Computed values

According to r2SCAN, PdNiAg₂ in Pmmm ((010)-plane biaxial strain: +1.6%) has a density of states within about 0.2 eV of the Fermi level of 0.674 states/eV per atom, a spin polarisation near the Fermi level of -56.15 % and a largest spin moment on one atom of 0.859 μB. At the revPBE level, LiTaNCl in P-6m2 shows a density of states within about 0.2 eV of the Fermi level of 0.524 states/eV per atom. At the r2SCAN level, ZrSi in Cmmm shows a density of states within about 0.2 eV of the Fermi level of 0.420 states/eV per atom and a mean Fermi velocity of 4.750 10⁵ m/s. In the lab, YCo5 (P6/mmm) shows an ordered moment of 1.77 μB (for Co, polarized neutron diffraction). According to r2SCAN, YCo₅ in P6/mmm has a density of states within about 0.2 eV of the Fermi level of 1.220 states/eV per atom, a spin polarisation near the Fermi level of -77.96 % and a largest spin moment on one atom of 1.783 μB. At the PBE level, NbWSi4 in C2/m (+1.5% uniaxial strain along [010], other dimensions held) shows a density of states within about 0.2 eV of the Fermi level of 0.261 states/eV per atom, an energy relative to the unstrained cell of 2.896 meV/atom and a uniaxial stress, positive in tension of 4.536 GPa. According to PBEsol, a sheet of WVSe2Te2 (+3% uniaxial strain along a shortest lattice vector) has a density of states within about 0.2 eV of the Fermi level of 0.516 states/eV per atom, an energy relative to the unstrained cell of 4.032 meV/atom and a uniaxial stress, positive in tension of 1.323 N/m. At the LDA level, AsNbSe₂Te₂ in P6̄m2 shows a density of states within about 0.2 eV of the Fermi level of 0.716 states/eV per atom. According to optB88-vdW, TiMoSi2 in Pmm2 (-0.75% biaxial strain in the (001) plane) has a density of states within about 0.2 eV of the Fermi level of 0.472 states/eV per atom and a mean Fermi velocity of 5.040 10⁵ m/s. According to RPBE, MnRhNiPb in F4̄3m has a density of states within about 0.2 eV of the Fermi level of 0.863 states/eV per atom, a mean Fermi velocity of 3.693 10⁵ m/s, a spin polarisation near the Fermi level of -35.78 % and a largest spin moment on one atom of 4.043 μB. At the PBEsol level, SbCoS₃ in P4mm (at 7.5 gigapascals) shows a density of states within about 0.2 eV of the Fermi level of 0.705 states/eV per atom. At the PBE+SOC level, Cu₃In in Pm3̄m shows a density of states within about 0.2 eV of the Fermi level of 0.294 states/eV per atom and a mean Fermi velocity of 11.41 10⁵ m/s. At the PBE level, ordered W₀.₂₅Mo₀.₇₅ in P2/m ((001)-plane biaxial strain: +3%, cell clamped out of plane) shows a density of states within about 0.2 eV of the Fermi level of 0.592 states/eV per atom. At the PBE level, RuWO₅ in Amm2 ((010)-plane biaxial strain: +2.25%, cell clamped out of plane) shows a density of states within about 0.2 eV of the Fermi level of 0.293 states/eV per atom. At the PBEsol level, CoAg₂Al in R3̄m shows a density of states within about 0.2 eV of the Fermi level of 0.720 states/eV per atom, a mean Fermi velocity of 3.572 10⁵ m/s, a spin polarisation near the Fermi level of -56.89 % and a largest spin moment on one atom of 1.779 μB. According to PBEsol, Co₅PdNi₄ in P3m1 ((0001)-plane biaxial strain: -0.75%) has a density of states within about 0.2 eV of the Fermi level of 1.027 states/eV per atom, a spin polarisation near the Fermi level of -68.20 %, a largest spin moment on one atom of 1.739 μB, an energy relative to the unstrained cell of 1.956 meV/atom and a mean in-plane stress, positive in tension of -3.531 GPa. According to PBEsol, Cr₂Ga in I4/mmm has a density of states within about 0.2 eV of the Fermi level of 0.875 states/eV per atom, a mean Fermi velocity of 2.675 10⁵ m/s, a shear modulus (Hill average) of 106.8 GPa, a Young's modulus (Hill average) of 274.1 GPa, an elastic constant C11 of 357.2 GPa and an elastic constant C12 of 150.5 GPa. At the PBEsol level, HfZr₂Nb₂N₅ in I4mm shows a density of states within about 0.2 eV of the Fermi level of 0.344 states/eV per atom. At the LDA level, Zn₂TiMnO₆ in P4/mmm (remark: not the ground state; doubtful) shows a density of states within about 0.2 eV of the Fermi level of 0.164 states/eV per atom and a spin polarisation near the Fermi level of 52.39 %. At the r2SCAN level, Ti₂ZrS₃Se₃ in P3m1 (remark: doubtful) shows a density of states within about 0.2 eV of the Fermi level of 0.141 states/eV per atom. According to PBE, ThCr2Si2-type KNi₂Se₂ has a density of states within about 0.2 eV of the Fermi level of 1.196 states/eV per atom. At the AM05 level, Co₃Si₂ in P6̄m2 shows a density of states within about 0.2 eV of the Fermi level of 1.003 states/eV per atom, a spin polarisation near the Fermi level of -20.88 % and a largest spin moment on one atom of 0.357 μB. According to PBEsol, IrCu₂Al₃ in Fmm2 has a density of states within about 0.2 eV of the Fermi level of 0.383 states/eV per atom. According to LDA, Fe₃Pt₂Ni₃ in P4mm (remark: doubtful) has a density of states within about 0.2 eV of the Fermi level of 0.986 states/eV per atom and a spin polarisation near the Fermi level of -33.54 %. At the r2SCAN level, ordered Hf₀.₂₅Ti₀.₇₅Si in Pmmm shows a density of states within about 0.2 eV of the Fermi level of 0.487 states/eV per atom.